Computed values

Formula, Symmetry, Case, measured, Theory, Result
Cr2S3O10, P21/m, -, -, PBE+U, length of lattice vector a 4.924 angstrom; lattice parameter b 8.552 angstrom; length of lattice vector c 10.50 angstrom; angle β between the conventional lattice vectors a and c 97.20 deg
Nb3CN2, Pmmn, -, -, PBE, length of lattice vector a 3.139 angstrom; lattice parameter b 4.429 angstrom; length of lattice vector c 9.472 angstrom; crystal density 8.040 g cm⁻³; mean distance to the closest neighbouring atom 2.197 angstrom
Mg2Zn5O7, R3m, at 4 GPa, -, r2SCAN, length of lattice vector a 3.198 angstrom; length of lattice vector c 54.74 angstrom; crystal density 5.008 g cm⁻³; mean distance to the closest neighbouring atom 1.955 angstrom; shortest O nearest-neighbour distance 1.945 angstrom; maximum first-shell O–neighbour separation r_max 1.964 angstrom
alpha-GaAsO4, -, -, "a = 5 Å (low quartz type), density 4.2 g/cm³ (hexagonal, calculated from X-ray cell)", PBE, length of lattice vector a 5.101 angstrom; length of lattice vector c 11.66 angstrom; crystal density 3.955 g cm⁻³; mean distance to the closest neighbouring atom 1.748 angstrom
rhombohedral Sb, R-3m, -, "a = 4.308, c = 11.274 Å, density 6.7 g/cm³ (antimony, A7 (arsenic type))", PBEsol, length of lattice vector a 4.327 angstrom; length of lattice vector c 11.05 angstrom; crystal density 6.769 g cm⁻³; mean distance to the closest neighbouring atom 2.931 angstrom
ThCo2Sn2, P4/nmm, ferromagnetic, -, PBEsol, length of lattice vector a 4.388 angstrom; length of lattice vector c 9.885 angstrom; crystal density 10.25 g cm⁻³; mean distance to the closest neighbouring atom 2.625 angstrom
TiNbO4, I-4m2, uniaxial strain ∥ [110]: +0.8%, -, r2SCAN, length of lattice vector a 3.912 angstrom; length of lattice vector c 9.734 angstrom; crystal density 4.565 g cm⁻³; mean distance to the closest neighbouring atom 2.000 angstrom; shortest Ti nearest-neighbour distance 2.002 angstrom; maximum first-shell Ti–neighbour separation r_max 2.029 angstrom
Zn6WO8, Fm-3m, at a pressure of 6 GPa, -, LDA, length of lattice vector a 8.440 angstrom; crystal density 7.779 g cm⁻³; mean distance to the closest neighbouring atom 2.051 angstrom; shortest Zn nearest-neighbour distance 2.110 angstrom; maximum first-shell Zn–neighbour separation r_max 2.114 angstrom; relative volume variation -3.932 %
HfW2N3, P-3m1, at a pressure of 4 GPa, -, PBE, length of lattice vector a 3.068 angstrom; length of lattice vector c 7.803 angstrom; crystal density 15.36 g cm⁻³; mean distance to the closest neighbouring atom 2.175 angstrom; shortest W nearest-neighbour distance 2.152 angstrom; maximum first-shell W–neighbour separation r_max 2.249 angstrom
PtNiAl2, Pmn21, -4.5% uniaxial strain along [010], -, PBE, length of lattice vector a 4.208 angstrom; lattice parameter b 4.984 angstrom; length of lattice vector c 5.242 angstrom; crystal density 9.297 g cm⁻³; mean distance to the closest neighbouring atom 2.524 angstrom; shortest Al nearest-neighbour distance 2.490 angstrom
Li3Ag3PAs, P3m1, -0.5% uniaxial strain along [0001], -, PBEsol, length of lattice vector a 4.390 angstrom; length of lattice vector c 7.777 angstrom; crystal density 5.761 g cm⁻³; mean distance to the closest neighbouring atom 2.559 angstrom; shortest Ag nearest-neighbour distance 2.537 angstrom; maximum first-shell Ag–neighbour separation r_max 2.947 angstrom
CsMn2P2, I4/mmm, -1.6% equibiaxial strain in (001), "unstrained CsMn2P2 (I4/mmm): a = 4.095, c = 14.204 Å (298 K, X-ray powder diffraction)", PBEsol, length of lattice vector a 3.697 angstrom; length of lattice vector c 14.66 angstrom; crystal density 5.051 g cm⁻³; mean distance to the closest neighbouring atom 2.506 angstrom; shortest Mn nearest-neighbour distance 2.248 angstrom; maximum first-shell Mn–neighbour separation r_max 2.248 angstrom